Simulation summary

Within HSE06, ScInN2 (space group P4/nmm) (-0.75% biaxial strain in the (001) plane) is found to have a theoretical Eg of 1.52 eV.
Within LDA, VAl (space group Pmma) is found to have a theoretical Eg of 0.00 eV.
Within HSE06, TiAl2 (space group P6_3/mmc) is found to have a theoretical Eg of 0.00 eV.
Within HSE06, CdHg2ZnS3Se (space group Pm) is found to have a theoretical Eg of 1.10 eV.
GeS (space group P3m1) was studied in HSE12s, where its theoretical Eg equals 0.97 eV. In the lab, GeS (Pnma) shows a band gap of 1.77 eV (298 K).
ZrTiSe2S2 (space group P2/m) was studied in HSEsol, where its theoretical Eg equals 0.38 eV.
Hf2N2S (space group Immm) was studied in HSE06, where its theoretical Eg equals 3.18 eV.
Within r2SCAN+rVV10, CdSn3O4 (space group Amm2) is found to have a theoretical Eg of 0.00 eV.
MgAgCl3 (space group R-3) was studied in HSE06, where its theoretical Eg equals 4.42 eV.
Li2CdGeSe2S2 (space group P1) was studied in HSE06, where its theoretical Eg equals 3.19 eV.
Within HSE06, B3N2As (space group P3m1) (at 6 GPa) is found to have a theoretical Eg of 0.00 eV.
Within r2SCAN, CaMgO2 (space group P4/nmm) is found to have a theoretical Eg of 3.57 eV.
Within HSE06+D3(BJ), AlPS3 (space group C2/m) is found to have a theoretical Eg of 2.02 eV.
AlP (space group P4_2/mnm) (+3% uniaxial strain along [001]) was studied in TASK, where its theoretical Eg equals 2.42 eV. In the lab, unstrained AlP (phase not stated) shows a band gap of 2.45 eV (approximate).
Within HSE06, SrAl2S4 (space group I422) (on the lattice of BaAl2S4) is found to have a theoretical Eg of 4.68 eV.
CaZn2GeSi (space group I-4m2) was studied in HSE06, where its theoretical Eg equals 0.00 eV.
Within SOGGA11, cubic spinel CdIn2O4 (-2.4% biaxial strain in the (111) plane) is found to have a theoretical Eg of 1.65 eV.
Within HSE06, Ca2Sn3O8 (space group C2/m) (at 15 GPa) is found to have a theoretical Eg of 4.85 eV.
Within LDA, MnIr (space group Pmma) (remark: not the ground state; doubtful) is found to have a theoretical Eg of 0.00 eV.
Within HSE12s, MnGaSi (space group I4/mmm) is found to have a theoretical Eg of 0.00 eV.
Hg4SSeTe2 (space group I-42m) was studied in HSE06, where its theoretical Eg equals 0.00 eV.
Within PBEsol+D3(BJ), RbKCaH4 (space group I4mm) (+1.8% shear strain between [001] and [100]) is found to have a theoretical Eg of 3.14 eV.
La2CuAuZn4SnGe (space group Amm2) was studied in HISS, where its theoretical Eg equals 0.00 eV.
Within DD-RSH-CAM, Pb5ZnS3Se3 (space group R3) is found to have a theoretical Eg of 1.39 eV.
wurtzite InSb (space group P6_3mc) was studied in rSCAN (remark: doubtful: the gap is so narrow that the bands may be crossed or inverted), where its theoretical Eg equals 0.03 eV. When InSb (sphalerite, F-43m) is measured, the band gap is 0.17 eV (300 K, direct).
Na2CaHfTe4 (space group P2/m) (-1.6% biaxial strain in the (001) plane) was studied in HISS+SOC, where its theoretical Eg equals 0.78 eV.
Ca2SnGeSe4 (space group P2/m) was studied in LDA, where its theoretical Eg equals 0.81 eV.
TiRuRhGe (space group F-43m) was studied in r2SCAN, where its theoretical Eg equals 0.00 eV.
Within LDA, Sr2Ca2P2S (space group I4/mmm) is found to have a theoretical Eg of 0.70 eV.
Within HSE06, InGaN2 (space group Cm) is found to have a theoretical Eg of 1.60 eV. In experiments on In0.5Ga0.5N (alloy, wurtzite, P63mc), the band gap is 1.75 eV (film, 295 K, optical absorption).
InGaAl3As5 (space group Imm2) (on the lattice of InGaAl3P5) was studied in r2SCAN, where its theoretical Eg equals 1.56 eV.
Al2PSb (space group Pmc2_1) (-1.2% uniaxial strain along [001]) was studied in HISS, where its theoretical Eg equals 1.72 eV.